* InGaAlP₃ (space group Cm), (010) slab, slab thickness = 6.0 Å: DFT-PBE theoretical energy gap 0.7 eV
* ordered Mg₀.₅Cd₀.₅Se (space group R3m): PBE+D3(BJ) theoretical energy gap 1.3 eV
* Mg₂CdHg₂S₅ (space group I4̄m2): HSEsol theoretical energy gap 1.9 eV
* In2NSb (space group R3m), (11-20) surface, 3.9 Å film: DFT-PBEsol theoretical energy gap 1.0 eV
* ordered In₀.₈Ga₀.₂Sb (space group I4̄m2), (100) slab, slab thickness = 9.3 Å: DFT-HSE06 theoretical energy gap 1.2 eV; vs measured: bulk In0.8Ga0.2Sb (alloy, F-43m): band gap = 0.23 eV (polycrystal, 300 K, electrical and optical)
* Sb₂Ga₂YN₅ (space group I4̄m2): DFT-HSE06 theoretical energy gap 0.0 eV
* ZrS2 (space group P63mc), sheet, 3 layers: HSE06@PBE theoretical energy gap 2.0 eV; vs measured: bulk ZrS2 (1T, P-3m1): band gap = 1.7 eV
* RuNi2Si6 (space group I4/mmm): DFT-PBEsol theoretical energy gap 0.0 eV
* WSSe (space group P3̄m1), two-dimensional (2D) nanosheet, 3 ML: HSE06@PBE theoretical energy gap 1.4 eV; vs measured: WSSe (P3m1): optical gap = 1.9 eV (film, 1 layer, 0 K, photoluminescence)
* InGaSSe (space group P3m1), two-dimensional (2D) nanosheet, 3 ML: HSE06@PBE theoretical energy gap 1.6 eV
* NbSe₄ (space group P4/mcc): DFT-r2SCAN theoretical energy gap 0.0 eV
* Mg2CdZnO4 (space group P3m1), (11-20) surface, 8.3 Å film: DFT-r2SCAN theoretical energy gap 2.1 eV